Calculated properties

## LaZnGe (space group P6_3/mmc)
DFT (PBE) results
formation energy from the elements: -0.70 eV per atom

## Ni3InAlSe2 (space group R-3m)
DFT (r2SCAN) results
formation energy from the elements: -0.31 eV per atom

## NdAlH6 (space group R-3)
DFT (r2SCAN) results
formation energy from the elements: -0.38 eV per atom

## CrNbVO6 (space group P42nm)
r2SCAN+U results
formation energy from the elements: -2.65 eV per atom

## KPrO2 (space group R-3m)
hybrid DFT (HSE06) results
formation energy from the elements: -2.61 eV per atom

## Ba2EuO3 (space group R-3m)
r2SCAN+rVV10 results
formation energy from the elements: -2.90 eV per atom

## Na3Pt (space group P6_3/mcm)
DFT (PBE) results
formation energy from the elements: -0.02 eV per atom

## Li3CdGe (space group R3m)
r2SCAN+rVV10 results
formation energy from the elements: -0.30 eV per atom

## K2FeBeH6 (space group P-3m1)
DFT (r2SCAN) results
formation energy from the elements: -0.32 eV per atom

## CaTi4O9 (space group I-4)
DFT (r2SCAN) results
formation energy from the elements: -3.27 eV per atom

## SrGe (space group Pnma)
DFT (r2SCAN) results
formation energy from the elements: -0.71 eV per atom

## SnCl2 (space group Pm)
r2SCAN+rVV10 results
formation energy from the elements: -1.20 eV per atom
measured: SnCl2 (Pnma): formation enthalpy = -325.1 kJ/mol (298 K)

## U7Sn2B10 (space group P-3m1)
DFT (PBE) results
formation energy from the elements: -0.47 eV per atom

## K7As3 (space group P-6m2)
hybrid DFT (HSE06) results
formation energy from the elements: -0.33 eV per atom

## CoRh3 (space group Pm-3m)
DFT (r2SCAN) results
formation energy from the elements: 0.02 eV per atom

## Fe2TeSe3 (space group Pm)
DFT (r2SCAN) results
formation energy from the elements: -0.21 eV per atom

## Cs3TaSe4 (space group I-43m)
HSEsol results
formation energy from the elements: -1.26 eV per atom

## LiMg3Mn2Te6 (space group P-4m2)
DFT (r2SCAN) results
formation energy from the elements: -0.81 eV per atom

## LuFeCo (space group Imma)
DFT (r2SCAN) results
formation energy from the elements: -0.19 eV per atom

## Cs3RbCr2O8 (space group P-3m1)
DFT (r2SCAN) results
formation energy from the elements: -2.15 eV per atom

## Na2Au3TlAs2 (space group R-3m)
DFT (r2SCAN) results
formation energy from the elements: -0.34 eV per atom

## Rb2VF6 (space group I4/mmm)
r2SCAN+U results
formation energy from the elements: -3.16 eV per atom

## Na3Ni3MnO8 (space group C2/m)
r2SCAN+U results
formation energy from the elements: -1.49 eV per atom

## C2N2S2 (space group C2)
r2SCAN+D4 results
formation energy from the elements: 0.56 eV per atom

## Pd2I5Br (space group P-1)
r2SCAN+rVV10 results
formation energy from the elements: -0.22 eV per atom

## La2MnNbO6 (space group P2_1/c)
DFT (r2SCAN) results
formation energy from the elements: -3.12 eV per atom

## Ba2FeSnO6 (space group P4mm)
DFT (r2SCAN) results
formation energy from the elements: -2.30 eV per atom

## Cu(NO3)2 (space group P2_1/c)
r2SCAN+rVV10 results
formation energy from the elements: -0.38 eV per atom
measured: Cu(NO3)2 (phase not stated): formation enthalpy = -73.4 kcal/mol (298 K)

## Ni2N (space group P4/mmm)
DFT (r2SCAN) results
formation energy from the elements: 0.09 eV per atom

## antifluorite K2ReCl6 (space group Fm-3m)
r2SCAN+rVV10 results
formation energy from the elements: -1.63 eV per atom
measured: formation enthalpy = -1333 kJ/mol (solution thermochemistry)

## KAgBi2O4 (space group C2/m)
DFT (r2SCAN) results
formation energy from the elements: -1.10 eV per atom

## SrCu2O2 (space group I4_1/amd)
r2SCANh results
formation energy from the elements: -1.55 eV per atom